First-principles data

| Crystal | Symmetry | System | Method | Result | measured |
|---|---|---|---|---|---|
| Mo3WO12 | Pm | +2.4% biaxial strain in the (001) plane | rVV10 | unit-cell parameter a 4.000 Å; b-axis length 3.820 Å; unit-cell edge length c 13.68 Å; ρ 5.273 g/cm3; mean nearest-neighbour (NN) spacing 1.790 Å; shortest Mo–neighbor distance in the first coordination shell 1.690 Å | - |
| Zr2Hf2CN3 | R-3m | -1.5% biaxial strain in the (0001) plane | DFT-PBE | unit-cell parameter a 3.202 Å; unit-cell edge length c 32.23 Å; ρ 10.33 g/cm3; mean nearest-neighbour (NN) spacing 2.259 Å; shortest C–neighbor distance in the first coordination shell 2.279 Å; distance from carbon to the furthest atom in its first coordination sphere 2.279 Å | - |
| ScAl2BN4 | Pm | - | DFT-PBE | unit-cell parameter a 4.922 Å; b-axis length 3.130 Å; unit-cell edge length c 5.377 Å; ρ 3.331 g/cm3; mean nearest-neighbour (NN) spacing 1.752 Å; β angle of the conventional unit cell 94.13 deg | - |
| Al3Y2BN6 | Cm | at 3 GPa | DFT-PBE | unit-cell parameter a 12.16 Å; b-axis length 3.146 Å; unit-cell edge length c 7.618 Å; ρ 4.035 g/cm3; mean nearest-neighbour (NN) spacing 1.832 Å; shortest Al–neighbor distance in the first coordination shell 1.841 Å | - |
| NbTaLi2O6 | R-3 | -1.5% uniaxial strain along [1-100] | DFT-PBE | unit-cell parameter a 5.154 Å; unit-cell edge length c 13.92 Å; ρ 5.921 g/cm3; mean nearest-neighbour (NN) spacing 1.986 Å; shortest O–neighbor distance in the first coordination shell 1.981 Å; distance from oxygen to the furthest atom in its first coordination sphere 2.001 Å | - |
| TiZrHf2O8 | Cmm2 | -2% uniaxial strain along [100] | DFT-PBE | unit-cell parameter a 6.663 Å; b-axis length 6.811 Å; unit-cell edge length c 6.403 Å; ρ 7.131 g/cm3; mean nearest-neighbour (NN) spacing 2.018 Å; shortest Hf–neighbor distance in the first coordination shell 2.039 Å | - |
| InScY2N4 | Cm | -0.75% uniaxial strain along [100] | DFT-PBE | unit-cell parameter a 11.06 Å; b-axis length 3.383 Å; unit-cell edge length c 5.850 Å; ρ 6.046 g/cm3; mean nearest-neighbour (NN) spacing 2.318 Å; shortest Sc–neighbor distance in the first coordination shell 2.243 Å | - |
| VAg3Li4O6 | R3 | - | PBE+U | unit-cell parameter a 6.462 Å; unit-cell edge length c 14.51 Å | - |
| SnHfS2Se2 | Pm | +0.8% biaxial strain in the (100) plane | PBE+D3(BJ) | unit-cell parameter a 5.934 Å; b-axis length 3.698 Å; unit-cell edge length c 6.595 Å; ρ 5.959 g/cm3; mean nearest-neighbour (NN) spacing 2.588 Å; shortest S–neighbor distance in the first coordination shell 2.509 Å | - |
| Cd2RbAsS | I-4m2 | - | DFT-PBE | unit-cell parameter a 4.694 Å; unit-cell edge length c 14.97 Å; ρ 4.200 g/cm3; mean nearest-neighbour (NN) spacing 2.695 Å | - |
| Mo3WS8 | P-6m2 | +1% biaxial strain in the (0001) plane | PBE+D3(BJ) | unit-cell parameter a 3.182 Å; unit-cell edge length c 24.12 Å; ρ 5.716 g/cm3; mean nearest-neighbour (NN) spacing 2.408 Å; shortest Mo–neighbor distance in the first coordination shell 2.407 Å; distance from molybdenum to the furthest atom in its first coordination sphere 2.407 Å | - |
| AlScN2 | P-3m1 | - | DFT-PBEsol | unit-cell parameter a 3.021 Å; unit-cell edge length c 14.81 Å; ρ 4.253 g/cm3; mean nearest-neighbour (NN) spacing 2.126 Å; shortest N–neighbor distance in the first coordination shell 2.074 Å; distance from nitrogen to the furthest atom in its first coordination sphere 2.189 Å | - |
| Bi4Ga4CdFe | C222 | at 4.5 GPa | DFT-PBEsol | unit-cell parameter a 6.450 Å; b-axis length 11.41 Å; unit-cell edge length c 6.003 Å; ρ 9.640 g/cm3; mean nearest-neighbour (NN) spacing 2.636 Å; ⟨d_NN⟩ (Fe site, 8-fold coordination) 2.624 Å | - |
| Al4IrPt3 | R3 | -2% uniaxial strain along [0001] | DFT-PBEsol | unit-cell parameter a 6.933 Å; unit-cell edge length c 8.209 Å; ρ 12.91 g/cm3; mean nearest-neighbour (NN) spacing 2.550 Å; shortest Pt–neighbor distance in the first coordination shell 2.554 Å; distance from platinum to the furthest atom in its first coordination sphere 3.030 Å | - |
| Cd4MgSe2Te3 | I-4m2 | - | DFT-PBEsol | unit-cell parameter a 4.486 Å; unit-cell edge length c 31.03 Å; ρ 5.397 g/cm3; mean nearest-neighbour (NN) spacing 2.710 Å; shortest Mg–neighbor distance in the first coordination shell 2.594 Å; distance from magnesium to the furthest atom in its first coordination sphere 2.594 Å | - |
| NaAsTe2 | P4/mbm | at 4.5 GPa | DFT-PBEsol | unit-cell parameter a 6.978 Å; unit-cell edge length c 3.788 Å; ρ 6.358 g/cm3; mean nearest-neighbour (NN) spacing 2.931 Å; shortest As–neighbor distance in the first coordination shell 2.866 Å; distance from arsenic to the furthest atom in its first coordination sphere 2.866 Å | - |
| Pt2Ge | P6_3/mmc | at 15 GPa | DFT-PBEsol | unit-cell parameter a 4.226 Å; unit-cell edge length c 5.507 Å; ρ 18.04 g/cm3; mean nearest-neighbour (NN) spacing 2.545 Å | - |
| GaInNAs | Pm | -0.5% uniaxial strain along [010] | DFT-PBEsol | unit-cell parameter a 6.081 Å; b-axis length 3.642 Å; unit-cell edge length c 6.685 Å; ρ 6.135 g/cm3; mean nearest-neighbour (NN) spacing 2.144 Å; shortest Ga–neighbor distance in the first coordination shell 1.980 Å | - |
| AlGa3PAs3 | R3m | -1% biaxial strain in the (0001) plane | DFT-PBEsol | unit-cell parameter a 3.927 Å; unit-cell edge length c 39.07 Å; ρ 4.696 g/cm3; mean nearest-neighbour (NN) spacing 2.401 Å; shortest Ga–neighbor distance in the first coordination shell 2.354 Å; distance from gallium to the furthest atom in its first coordination sphere 2.450 Å | - |
| Ge2Si3 | Imm2 | - | DFT-PBEsol | unit-cell parameter a 3.903 Å; b-axis length 19.51 Å; unit-cell edge length c 5.518 Å; ρ 3.627 g/cm3; mean nearest-neighbour (NN) spacing 2.372 Å | - |
| cubic zinc telluride | - | - | DFT-PBE | unit-cell parameter a 6.163 Å; ρ 5.476 g/cm3; mean nearest-neighbour (NN) spacing 2.669 Å; minimum Zn–neighbor distance d_min 2.669 Å | a = 6.103 Å (cubic), density 5.636 g/cm³ (zincblende) |
| BaSrTi2O6 (BST50) | Fm-3m | - | DFT-PBEsol | unit-cell parameter a 7.885 Å; ρ 5.646 g/cm3; mean nearest-neighbour (NN) spacing 2.134 Å; shortest Ti–neighbor distance in the first coordination shell 1.971 Å; distance from titanium to the furthest atom in its first coordination sphere 1.971 Å | - |
| tetragonal germanium dioxide | - | +2% biaxial strain in the (001) plane | DFT-PBEsol | unit-cell parameter a 4.524 Å; unit-cell edge length c 2.860 Å; ρ 5.938 g/cm3; mean nearest-neighbour (NN) spacing 1.887 Å; shortest O–neighbor distance in the first coordination shell 1.887 Å; distance from oxygen to the furthest atom in its first coordination sphere 1.967 Å | unstrained GeO2 (P42/mnm): a = 4.395, c = 2.86 Å (X-ray diffraction); unstrained GeO2 (α, tetragonal, P42/mnm): density 6.239 g/cm³ (293 K) |
| Mn3LiNaO6 | C2 | - | DFT-PBEsol | unit-cell parameter a 5.306 Å; b-axis length 8.424 Å; unit-cell edge length c 5.493 Å; ρ 4.197 g/cm3; mean nearest-neighbour (NN) spacing 1.954 Å; β angle of the conventional unit cell 110.5 deg | - |
| AgAlS2 (silver aluminum sulfide) | P3m1 | -1% uniaxial strain along [1-100] | DFT-PBEsol | unit-cell parameter a 3.472 Å; unit-cell edge length c 6.767 Å; ρ 4.646 g/cm3; mean nearest-neighbour (NN) spacing 2.387 Å; shortest Ag–neighbor distance in the first coordination shell 2.389 Å; distance from silver to the furthest atom in its first coordination sphere 2.662 Å | unstrained AgAlS2 (chalcopyrite, I-42d): density 3.94 g/cm³; unstrained AgAlS2 (P3m1): a = 3.5, c = 6.84 Å (diffraction) |
| AuVO2 | R-3m | spins ferromagnetic | PBE+D3(BJ) | unit-cell parameter a 2.809 Å; unit-cell edge length c 23.50 Å; ρ 8.683 g/cm3; mean nearest-neighbour (NN) spacing 2.148 Å | - |
| cubic perovskite rubidium lead bromide | - | - | DFT-PBE | unit-cell parameter a 5.984 Å; ρ 4.125 g/cm3; mean nearest-neighbour (NN) spacing 3.240 Å; shortest Rb–neighbor distance in the first coordination shell 4.231 Å; distance from rubidium to the furthest atom in its first coordination sphere 4.231 Å | - |
| TiWO4 | I-4m2 | +3% biaxial strain in the (001) plane | DFT-r2SCAN | unit-cell parameter a 4.028 Å; unit-cell edge length c 8.547 Å; ρ 7.081 g/cm3; mean nearest-neighbour (NN) spacing 2.016 Å; shortest Ti–neighbor distance in the first coordination shell 2.018 Å; distance from titanium to the furthest atom in its first coordination sphere 2.067 Å | - |
| arsenopyrite iron arsenic sulfide | - | - | DFT-PBEsol | unit-cell parameter a 5.655 Å; b-axis length 5.587 Å; unit-cell edge length c 5.678 Å; ρ 6.509 g/cm3; mean nearest-neighbour (NN) spacing 2.222 Å; β angle of the conventional unit cell 112.2 deg | a = 5.761, b = 5.684, c = 5.767 Å (single crystal, 298 K, single-crystal X-ray diffraction, on the paper's own axes), density 6.07 g/cm³ (arsenopyrite, specific gravity) |
| Mo2S3Te | Imm2 | - | PBE+D3(BJ) | unit-cell parameter a 3.234 Å; b-axis length 25.45 Å; unit-cell edge length c 5.566 Å; ρ 6.028 g/cm3; mean nearest-neighbour (NN) spacing 2.451 Å | - |
| SnGeO4 | Cmmm | -0.75% biaxial strain in the (001) plane | DFT-PBEsol | unit-cell parameter a 6.402 Å; b-axis length 6.513 Å; unit-cell edge length c 3.077 Å; ρ 6.610 g/cm3; mean nearest-neighbour (NN) spacing 1.922 Å; shortest O–neighbor distance in the first coordination shell 1.868 Å | - |
| MoWNb | Fmm2 | +1.2% biaxial strain in the (001) plane | DFT-PBEsol | unit-cell parameter a 3.213 Å; b-axis length 4.567 Å; unit-cell edge length c 13.33 Å; ρ 12.65 g/cm3; mean nearest-neighbour (NN) spacing 2.711 Å; shortest Nb–neighbor distance in the first coordination shell 2.764 Å | - |